Task: estimate the DFT (PBEsol) result for DyCu2In (Fm-3m).
Answer: direction-averaged CLTE (PBEsol, full QHA, T = 300 K) 17.8 ppm/K and PBEsol share of the thermal expansion from γ > 0 modes offset by γ < 0 modes at 300 K 0.0 %

Q: What does r²SCAN, of the electrons alone, at long wavelengths give for ZnICl (P3_1)?
A: The birefringence Δn is 0.035 and the refractive index (RI) is 1.894.

Q: What does r2SCAN meta-GGA give for LiMg2Ni2Sb2 (R3m)?
A: The decomposition energy ΔE_d (compound minus competing phases) is 46 meV atom⁻¹ and the N(E_F) is 0.24 per eV per atom.

Q: What does r2SCAN meta-GGA give for chalcopyrite copper indium telluride?
A: The DOS effective mass of electrons m_de is 0.06 m0, the minimum directional electron effective mass is 0.066 m0, the heaviest principal electron mass is 0.074 m0, the CB to CB+1 separation ΔE at the CBM k-point is 1.08 eV, the DOS effective mass m_d* for holes is 1.518 m0 and the effective hole mass m_h* along the direction of smallest mass is 0.516 m0.
Experimentally, it has an electron mass of 0.16 m_e (single crystal, density-of-states, from transport analysis, carrier concentration and mobility) and a hole mass of 0.78 m_e (single crystal, density-of-states mass from hole concentration against temperature).

Task: estimate the r2SCAN meta-GGA result for A15 triniobium aluminide (Pm-3n).
Answer: E_f -0.23 eV/atom
As measured, it has a formation enthalpy of -77 kJ/mol (powder, 298 K, Knudsen effusion vapour pressure).

Task: estimate the r2SCAN meta-GGA result for Ca2AsI (R-3m).
Answer: DOS effective mass of electrons m_de 1.12 m0, minimum directional electron effective mass 0.44 m0, heaviest principal electron mass 0.48 m0, CB to CB+1 separation ΔE at the CBM k-point 1.44 eV, DOS effective mass m_d* for holes 2.48 m0 and effective hole mass m_h* along the direction of smallest mass 1.45 m0

Q: What does r2SCAN meta-GGA give for Pt2Cu2Al (I4/mmm)?
A: The E_f is -0.57 eV/atom.

Task: estimate the evGW0 result for KBaAs (F-43m).
Answer: calculated bandgap 1.99 eV

Q: What does r²SCAN+U give for Li2CrO3 (C2/c)?
A: The E_f is -2.25 eV/atom.

Q: What does HSE06 hybrid DFT give for bismuth scandate (R3m)?
A: The calculated bandgap is 4.30 eV.

Q: What does Boltzmann equation in PET-MAD, on a structure that the potential relaxed and DFT didn't give for sodium iodate (Pnma) (temperature: 300)?
A: The average lattice thermal conductivity at 300 K from the Boltzmann transport equation with a machine-learned potential is 1.77 W/(m K), the lattice thermal conductivity along the most conductive direction at 300 K from the Boltzmann transport equation with a machine-learned potential is 1.91 W/(m K), the phonon thermal conductivity κ_ph in the direction where it is lowest, from the Boltzmann equation with an ML potential at 300 K is 1.65 W/(m K), the highest-to-lowest directional ratio of lattice thermal conductivity κ_l at 300 K obtained by solving the BTE with a machine learning potential (MLP) is 1.15, the MLIP-BTE average κ_lat at 300 K with no isotope scattering is 1.77 W/(m K) and the phonon ⟨Γ/ω⟩ at 300 K (MLIP, BTE) is 3.6 %.

Q: What does DFT (PBEsol) give for Ba5Mg30P7 (P4/mmm)?
A: The E_f is -0.36 eV/atom.

Q: What does r2SCAN meta-GGA give for magnesium germanium phosphide (I-42d)?
A: The magnetic moment is 0.00 μB/atom.

Q: What does r²SCAN+U give for Li3CuMnO5 (C2/m)?
A: The magnetic moment is 0.00 μB/atom.

Task: estimate the a learned potential, Reuss's bound at 300 K, on a structure that the potential relaxed and DFT didn't result for La2Yb2Sb3 (I2_13).
Answer: MLIP-predicted bulk modulus (Reuss average) at 300 K 48.4 GPa

Q: What does r²SCAN+rVV10 give for K2Au2SbTe (P-6m2)?
A: The V/N is 30.8 Å3/atom.